Calculated properties

When BaZr4V6O15 (Im-3m) (temperature: 300) is calculated with Boltzmann equation in PET-OMat, on a structure that the potential relaxed and DFT didn't, the relative weight of the Wigner coherence term in κ_lat at room temperature (BTE with an ML interatomic potential) is 11.46 %, the four-phonon scattering fraction for heat-carrying phonons at room temperature (BTE, MLIP) is 5.4 %, the κ-weighted median phonon MFP (MLIP, BTE, 300 K) is 11.1 nm, the κ_lat (a axis, 300 K, MLIP-BTE) is 5.91 W/mK, the lattice thermal conductivity along the b axis at room temperature from the Boltzmann transport equation with a machine-learning potential is 5.91 W/mK and the c-axis κ_lat at room temperature from Boltzmann transport with a machine-learned force field is 5.91 W/mK.
When tetragonal Ag1 Mg4 O12 V3 (I-42d) (temperature: 300) is calculated with Boltzmann equation in PET-MAD, on a structure that the potential relaxed and DFT didn't, the relative weight of the Wigner coherence term in κ_lat at room temperature (BTE with an ML interatomic potential) is 23.60 %, the four-phonon scattering fraction for heat-carrying phonons at room temperature (BTE, MLIP) is 4.2 %, the κ-weighted median phonon MFP (MLIP, BTE, 300 K) is 36.9 nm, the κ_lat (a axis, 300 K, MLIP-BTE) is 3.55 W/mK, the lattice thermal conductivity along the b axis at room temperature from the Boltzmann transport equation with a machine-learning potential is 3.55 W/mK and the c-axis κ_lat at room temperature from Boltzmann transport with a machine-learned force field is 2.56 W/mK.
As measured, Cu1 In1 Te2 (I-42d) has a thermal conductivity of 6.12 W/(m K) (polycrystal, 295 K, laser flash) and a thermal conductivity of 5.5 W/(m K) (polycrystal, 300 K). We ran Boltzmann equation in PET-MAD, on a structure that the potential relaxed and DFT didn't on tetragonal Cu1 In1 Te2 (I-42d) (temperature: 300) and found that its relative weight of the Wigner coherence term in κ_lat at room temperature (BTE with an ML interatomic potential) is 1.62 %, its four-phonon scattering fraction for heat-carrying phonons at room temperature (BTE, MLIP) is 19.4 %, its κ-weighted median phonon MFP (MLIP, BTE, 300 K) is 136.5 nm, its κ_lat (a axis, 300 K, MLIP-BTE) is 8.66 W/mK, its lattice thermal conductivity along the b axis at room temperature from the Boltzmann transport equation with a machine-learning potential is 8.66 W/mK and its c-axis κ_lat at room temperature from Boltzmann transport with a machine-learned force field is 8.26 W/mK.
We ran Boltzmann equation in PET-OMat, on a structure that the potential relaxed and DFT didn't on trigonal Ce1 La1 N3 Sr1 (P3m1) (temperature: 300) and found that its relative weight of the Wigner coherence term in κ_lat at room temperature (BTE with an ML interatomic potential) is 8.63 %, its four-phonon scattering fraction for heat-carrying phonons at room temperature (BTE, MLIP) is 9.8 %, its κ-weighted median phonon MFP (MLIP, BTE, 300 K) is 9.7 nm, its κ_lat (a axis, 300 K, MLIP-BTE) is 4.62 W/mK, its lattice thermal conductivity along the b axis at room temperature from the Boltzmann transport equation with a machine-learning potential is 4.62 W/mK and its c-axis κ_lat at room temperature from Boltzmann transport with a machine-learned force field is 2.78 W/mK.
We ran Boltzmann equation in PET-MAD, on a structure that the potential relaxed and DFT didn't on rhombohedral Au3 Nb1 Se1 Te3 (R3m) (temperature: 300) and found that its relative weight of the Wigner coherence term in κ_lat at room temperature (BTE with an ML interatomic potential) is 5.61 %, its four-phonon scattering fraction for heat-carrying phonons at room temperature (BTE, MLIP) is 25.8 %, its κ-weighted median phonon MFP (MLIP, BTE, 300 K) is 66.5 nm, its κ_lat (a axis, 300 K, MLIP-BTE) is 1.09 W/mK, its lattice thermal conductivity along the b axis at room temperature from the Boltzmann transport equation with a machine-learning potential is 1.09 W/mK and its c-axis κ_lat at room temperature from Boltzmann transport with a machine-learned force field is 1.15 W/mK.
We ran Boltzmann equation in PET-MAD, on a structure that the potential relaxed and DFT didn't on tetragonal Al1 In7 O12 (P42/nmc) (temperature: 300) and found that its relative weight of the Wigner coherence term in κ_lat at room temperature (BTE with an ML interatomic potential) is 23.53 %, its four-phonon scattering fraction for heat-carrying phonons at room temperature (BTE, MLIP) is 10.6 %, its κ-weighted median phonon MFP (MLIP, BTE, 300 K) is 17.6 nm, its κ_lat (a axis, 300 K, MLIP-BTE) is 2.85 W/mK, its lattice thermal conductivity along the b axis at room temperature from the Boltzmann transport equation with a machine-learning potential is 2.85 W/mK and its c-axis κ_lat at room temperature from Boltzmann transport with a machine-learned force field is 2.13 W/mK.
We ran Boltzmann equation in PET-MAD, on a structure that the potential relaxed and DFT didn't on trigonal Al1 F6 Li1 Mg1 (P312) (temperature: 300) and found that its relative weight of the Wigner coherence term in κ_lat at room temperature (BTE with an ML interatomic potential) is 13.00 %, its four-phonon scattering fraction for heat-carrying phonons at room temperature (BTE, MLIP) is 16.0 %, its κ-weighted median phonon MFP (MLIP, BTE, 300 K) is 6.9 nm, its κ_lat (a axis, 300 K, MLIP-BTE) is 4.93 W/mK, its lattice thermal conductivity along the b axis at room temperature from the Boltzmann transport equation with a machine-learning potential is 4.93 W/mK and its c-axis κ_lat at room temperature from Boltzmann transport with a machine-learned force field is 2.34 W/mK.
We ran Boltzmann equation in PET-MAD, on a structure that the potential relaxed and DFT didn't on Mg2Sn3O8 (C2/m) (temperature: 300) and found that its relative weight of the Wigner coherence term in κ_lat at room temperature (BTE with an ML interatomic potential) is 3.00 %, its four-phonon scattering fraction for heat-carrying phonons at room temperature (BTE, MLIP) is 3.0 %, its κ-weighted median phonon MFP (MLIP, BTE, 300 K) is 75.8 nm, its κ_lat (a axis, 300 K, MLIP-BTE) is 7.32 W/mK, its lattice thermal conductivity along the b axis at room temperature from the Boltzmann transport equation with a machine-learning potential is 14.06 W/mK and its c-axis κ_lat at room temperature from Boltzmann transport with a machine-learned force field is 16.11 W/mK.
We ran Boltzmann equation in PET-MAD, on a structure that the potential relaxed and DFT didn't on KGa4AlSnP6 (P3m1) (temperature: 300) and found that its relative weight of the Wigner coherence term in κ_lat at room temperature (BTE with an ML interatomic potential) is 0.87 %, its four-phonon scattering fraction for heat-carrying phonons at room temperature (BTE, MLIP) is 9.2 %, its κ-weighted median phonon MFP (MLIP, BTE, 300 K) is 61.4 nm, its κ_lat (a axis, 300 K, MLIP-BTE) is 17.88 W/mK, its lattice thermal conductivity along the b axis at room temperature from the Boltzmann transport equation with a machine-learning potential is 17.88 W/mK and its c-axis κ_lat at room temperature from Boltzmann transport with a machine-learned force field is 3.46 W/mK.
When triclinic Ce1 Hf7 O16 (P1) (temperature: 300) is calculated with Boltzmann equation in PET-OMat, on a structure that the potential relaxed and DFT didn't, the relative weight of the Wigner coherence term in κ_lat at room temperature (BTE with an ML interatomic potential) is 15.76 %, the four-phonon scattering fraction for heat-carrying phonons at room temperature (BTE, MLIP) is 3.6 %, the κ-weighted median phonon MFP (MLIP, BTE, 300 K) is 21.5 nm, the κ_lat (a axis, 300 K, MLIP-BTE) is 4.49 W/mK, the lattice thermal conductivity along the b axis at room temperature from the Boltzmann transport equation with a machine-learning potential is 3.63 W/mK and the c-axis κ_lat at room temperature from Boltzmann transport with a machine-learned force field is 5.14 W/mK.
When cubic Cu3 Ta1 Te4 (P-43m) (temperature: 300) is calculated with Boltzmann equation in PET-MAD, on a structure that the potential relaxed and DFT didn't, the relative weight of the Wigner coherence term in κ_lat at room temperature (BTE with an ML interatomic potential) is 1.03 %, the four-phonon scattering fraction for heat-carrying phonons at room temperature (BTE, MLIP) is 17.0 %, the κ-weighted median phonon MFP (MLIP, BTE, 300 K) is 122.0 nm, the κ_lat (a axis, 300 K, MLIP-BTE) is 5.75 W/mK, the lattice thermal conductivity along the b axis at room temperature from the Boltzmann transport equation with a machine-learning potential is 5.75 W/mK and the c-axis κ_lat at room temperature from Boltzmann transport with a machine-learned force field is 5.75 W/mK.
We ran Boltzmann equation in PET-MAD, on a structure that the potential relaxed and DFT didn't on rhombohedral Mg1 S2 Zn1 (R3m) (temperature: 300, grain: 20) and found that its relative weight of the Wigner coherence term in κ_lat at room temperature (BTE with an ML interatomic potential) is 0.79 %, its four-phonon scattering fraction for heat-carrying phonons at room temperature (BTE, MLIP) is 8.7 %, its κ-weighted median phonon MFP (MLIP, BTE, 300 K) is 108.6 nm, its κ_lat (a axis, 300 K, MLIP-BTE) is 19.66 W/mK, its lattice thermal conductivity along the b axis at room temperature from the Boltzmann transport equation with a machine-learning potential is 19.66 W/mK and its c-axis κ_lat at room temperature from Boltzmann transport with a machine-learned force field is 15.67 W/mK.
We ran Boltzmann equation in PET-MAD, on a structure that the potential relaxed and DFT didn't on triclinic As1 Nb1 O5 (P-1) (temperature: 300) and found that its relative weight of the Wigner coherence term in κ_lat at room temperature (BTE with an ML interatomic potential) is 2.00 %, its four-phonon scattering fraction for heat-carrying phonons at room temperature (BTE, MLIP) is 2.0 %, its κ-weighted median phonon MFP (MLIP, BTE, 300 K) is 48.2 nm, its κ_lat (a axis, 300 K, MLIP-BTE) is 13.21 W/mK, its lattice thermal conductivity along the b axis at room temperature from the Boltzmann transport equation with a machine-learning potential is 18.07 W/mK and its c-axis κ_lat at room temperature from Boltzmann transport with a machine-learned force field is 11.78 W/mK.
When monoclinic Cs2 Ga1 In1 Te4 (C2/c) (temperature: 300) is calculated with Boltzmann equation in PET-MAD, on a structure that the potential relaxed and DFT didn't, the relative weight of the Wigner coherence term in κ_lat at room temperature (BTE with an ML interatomic potential) is 41.20 %, the four-phonon scattering fraction for heat-carrying phonons at room temperature (BTE, MLIP) is 14.7 %, the κ-weighted median phonon MFP (MLIP, BTE, 300 K) is 14.9 nm, the κ_lat (a axis, 300 K, MLIP-BTE) is 0.30 W/mK, the lattice thermal conductivity along the b axis at room temperature from the Boltzmann transport equation with a machine-learning potential is 0.28 W/mK and the c-axis κ_lat at room temperature from Boltzmann transport with a machine-learned force field is 0.19 W/mK.
When tetragonal Be4 Te5 Zn1 (I-4m2) (temperature: 300) is calculated with Boltzmann equation in PET-MAD, on a structure that the potential relaxed and DFT didn't, the relative weight of the Wigner coherence term in κ_lat at room temperature (BTE with an ML interatomic potential) is 0.48 %, the four-phonon scattering fraction for heat-carrying phonons at room temperature (BTE, MLIP) is 9.2 %, the κ-weighted median phonon MFP (MLIP, BTE, 300 K) is 135.4 nm, the κ_lat (a axis, 300 K, MLIP-BTE) is 32.34 W/mK, the lattice thermal conductivity along the b axis at room temperature from the Boltzmann transport equation with a machine-learning potential is 32.34 W/mK and the c-axis κ_lat at room temperature from Boltzmann transport with a machine-learned force field is 18.04 W/mK.
We ran Boltzmann equation in PET-MAD, on a structure that the potential relaxed and DFT didn't on monoclinic O4 Tl1 W1 (C2/c) (temperature: 300) and found that its relative weight of the Wigner coherence term in κ_lat at room temperature (BTE with an ML interatomic potential) is 15.48 %, its four-phonon scattering fraction for heat-carrying phonons at room temperature (BTE, MLIP) is 7.2 %, its κ-weighted median phonon MFP (MLIP, BTE, 300 K) is 8.5 nm, its κ_lat (a axis, 300 K, MLIP-BTE) is 2.02 W/mK, its lattice thermal conductivity along the b axis at room temperature from the Boltzmann transport equation with a machine-learning potential is 1.45 W/mK and its c-axis κ_lat at room temperature from Boltzmann transport with a machine-learned force field is 2.73 W/mK.